Simulation summary

crystal, symmetry, case, functional, remark, CBM depth below vacuum [eV], observed
Zn5S2Se2Te, I-4m2, "(100) surface, 6.1 Å film", AM05, -, 3.37, -
ordered Sn₀.₅Ge₀.₅S₀.₂₅Se₀.₇₅, Pm, "two-dimensional structure, 1 layer", PBE, doubtful, 3.88, -
w-boron nitride, P6₃mc, "(101̄0)-oriented surface, 19.9 Å film", PBEsol, -, 2.72, "BN (cubic, F-43m): electron affinity = -0.3 eV"
GeSi₅, I4̄m2, "(100)-oriented surface, 3.9 Å film, hydrogen-capped", LDA, -, 3.08, -
alpha-germanium selenide, -, "two-dimensional structure, 3 layers", HSE06, -, 3.42, GeSe (Pnma): electron affinity = 4.27 eV (ionisation energy less the band gap)
gallium dichloride, Pnna, "(001)-oriented surface, 4.7 Å film", PBEsol, -, 2.90, -
LaYGeI₂, R3m, "two-dimensional structure, 1 layer", HSE06, doubtful, 4.18, -
W₂MoS₃Se₃, -, two-dimensional structure, PBEsol, doubtful, 3.60, -
silica, -, "slab cut parallel to the (0001) plane, about 7 Å thick, with S for the outermost O", LDA, -, 4.65, -
Sb₂Se₂Te, R3m, "two-dimensional structure, 2 layers", optB88-vdW, doubtful, 5.21, -
silver indium telluride, I4̄2d, "(110)-oriented surface, 4.6 Å film", PBEsol, -, 3.96, -
CaCdAsBr, P6̄m2, "(112̄0)-oriented surface, 4.8 Å film", PBE+D3(BJ), -, 2.81, -
SnPb₃O₄, I4mm, "two-dimensional structure, 2 layers", PBE0@PBE, doubtful, 1.50, -
ordered Mg₀.₈Zn₀.₂O, Immm, "(010)-oriented surface, 6.3 Å film", PBEsol, -, 2.27, -
sodium zinc antimonide, P4/nmm, "(100)-oriented surface, 4.4 Å film", PBEsol, -, 2.93, -
Al₄Ga₂Se₃S₃, -, two-dimensional structure, RPBE, -, 3.71, -